Simulation summary

## tetragonal Ga$_2$SiTe (I$\bar{4}$2d)
HSE06+D3 results
volume per atom: 24.9 A^3/atom

## monoclinic O$_4$SnZr (P2/c)
HSE06 hybrid DFT results
volume per atom: 12.1 A^3/atom

## rhombohedral GeSe$_3$Sn (R3)
HSE06+D3 results
volume per atom: 24.9 A^3/atom

## epsilon-OTi
r2SCAN+U results
volume per atom: 10.5 A^3/atom
observed: OTi (Fm-3m): volume 9.11 Å³/atom (diffraction)